{"compound": "calcium carbide (CaC2)", "space_group": "I4/mmm, tetragonal", "method": "derived from r2SCAN and from AFQMC on cohesion (with the RPA's size correction)", "E_coh/V (AFQMC) [eV/Å³]": 0.3643}
{"compound": "Rb3ErF6", "space_group": "Fm-3m", "method": "HSE06 hybrid DFT", "remark": "4f levels left out", "computed direct band gap [eV]": 7.94}
{"compound": "SrBr2·H2O", "space_group": "Pnma", "method": "HSE06 hybrid DFT", "computed direct band gap [eV]": 5.62}
{"compound": "GaAl(PO4)2(110) surface", "space_group": "C2, monoclinic", "method": "r2SCAN meta-GGA", "surface energy per unit area [J/m2]": 1.22}
{"compound": "Y4Co4Ga", "space_group": "C2/m, monoclinic", "method": "r2SCAN meta-GGA", "mean atomic volume [Å³ per atom]": 19.6}
{"compound": "Sr2Bi", "space_group": "I4/mmm", "method": "r2SCAN meta-GGA", "bulk elastic modulus [GPa]": 27}
{"compound": "theta-alumina", "method": "HSE06 hybrid DFT", "computed band gap [eV]": 6.61, "observed": "band gap 7.4 eV (θ)"}
{"compound": "AgZnInTe3", "space_group": "C2221, orthorhombic", "method": "r2SCAN+rVV10", "volumetric mass density [g/cm3]": 5.88, "energy above the lowest-energy combination of other phases [meV per atom]": 10, "cohesive energy Ec [eV atom⁻¹]": 2.89}
{"compound": "CuAu-type NiPt", "system": "double counting: fixed, kelvin: 600", "method": "r2SCAN+DMFT at 600 K with a fixed double counting", "magnetic-ion PDOS normalized to the total DOS at the poorer DMFT gap edge (0 when the gap is absent or determined by a wide band) [%]": 0.00}
{"compound": "Ho5Ir2O12", "space_group": "C2/m, monoclinic", "method": "r2SCAN meta-GGA", "E_form [eV atom⁻¹]": -2.92}
{"compound": "β-cadmium diphosphide", "method": "r2SCAN meta-GGA", "bulk elastic modulus [GPa]": 62}
{"compound": "orthorhombic magnesium silicon nitride", "space_group": "Pna21, orthorhombic", "method": "r2SCAN+rVV10", "volumetric mass density [g/cm3]": 3.16, "energy above the lowest-energy combination of other phases [meV per atom]": -215, "cohesive energy Ec [eV atom⁻¹]": 5.48, "observed": "density 3140 kg/m³ (ceramic, 300 K)"}
{"compound": "Sr3Cu2Fe2O5S2", "space_group": "I4/mmm, tetragonal", "method": "r2SCAN meta-GGA", "G [GPa]": 53, "modulus of elasticity [GPa]": 137}
{"compound": "calcium pyroniobate (Ca2Nb2O7)", "space_group": "P21, monoclinic", "method": "r2SCAN, at 300 K with vibrations", "vibrationally corrected r²SCAN volume at 300 K [Å³ per atom]": 12.88, "observed": "volume 12.75 Å³/atom (diffraction)"}
{"compound": "Zr5H8", "space_group": "I4/m, tetragonal", "method": "r2SCAN meta-GGA", "G [GPa]": 38, "modulus of elasticity [GPa]": 103}
{"compound": "quadruple perovskite NaCu3Ru4O12", "method": "r2SCAN meta-GGA", "E_form [eV atom⁻¹]": -1.13}